First-principles data

| crystal | space group | system | theory | remark | result | expt. |
|---|---|---|---|---|---|---|
| Ba₂AlTaO₆ | Fm3̄m | - | DFT (PBEsol) | - | electron band mass 0.84 m₀ | - |
| PtNi₆Al | P4/mmm | - | PET-OMat-S (machine-learned potential) | - | B0 195 GPa | - |
| Zr₃Si₃N₈ | Pm | - | PET-MAD-S 1.6 (machine-learned potential) | without LO-TO splitting | highest optical phonon frequency at Γ 1030 1/cm | - |
| NaAg4Sn2 | R-3m | - | DFT (PBEsol) | - | DOS within ~0.2 eV of EF 0.387 states/eV per atom | - |
| ZnSiO₃ | Cm | - | r2SCAN meta-GGA | - | ΔEf -2.2 eV/atom | ZnSiO3 (phase not stated): formation enthalpy = -1260 kJ/mol, or -2.612 eV/atom (298 K) |
| W₂Sn₂SeTe₇ | Pm | - | DFT-LDA | - | DOS within ~0.4 eV of EF 0.543 states/eV per atom | - |
| VReS2Te2 | Pm | on the lattice of MoReS2Te2 | DFT (PBE) | - | DOS within ~0.4 eV of EF 0.555 states/eV per atom | - |
| Pd₂Ni₂GeSi₃ | Pm | biaxial ε∥ = +1.5%, (010) plane | DFT-LDA | - | DOS within ~0.2 eV of EF 0.271 states/eV per atom; E_strain 3.102 meV atom⁻¹; average of the two in-plane principal stresses (tension taken as positive) 1.845 GPa | - |
| Sr₂HfNbO₆ | I4/m | - | DFT (PBEsol) | - | atomic volume 13 A^3/atom | - |
| Ag₂CuAl | P3m1 | pressure: 2.5 GPa | r2SCAN meta-GGA | - | unit-cell parameter a 2.821 angstrom; c-axis lattice parameter 8.731 angstrom; density ρ 8.453 g/cm^3; mean nearest-neighbour distance 2.623 angstrom; average distance from the Al site to its 12 nearest neighbors 2.727 angstrom | - |
| NbMoS2Se2 | P3m1 | - | r²SCAN+rVV10 | - | computed bandgap energy 0.0 eV | - |
| AuBe | P2₁3 | - | DFT (PBEsol) | - | atomic volume 13 A^3/atom | volume = 12.71 Å³/atom (diffraction) |
| FePtPd2 | Fm-3m | - | BLYP | - | computed bandgap energy 0.0 eV | - |
| Ge₅Sn₇ | P3m1 | - | PET-OMAD-S (machine-learned potential) | - | ΔEf 0.1 eV/atom | - |
| NaCl-type NaBr | - | - | DFT (PBEsol) | - | computed bandgap energy 4.1 eV | band gap = 7.5 eV (rock-salt, approximate) |
| ScInY₂O₆ | R3 | biaxial ε∥ = -1%, (101̄0) plane | DFT (PBEsol) | - | electron band mass 0.47 m₀ | - |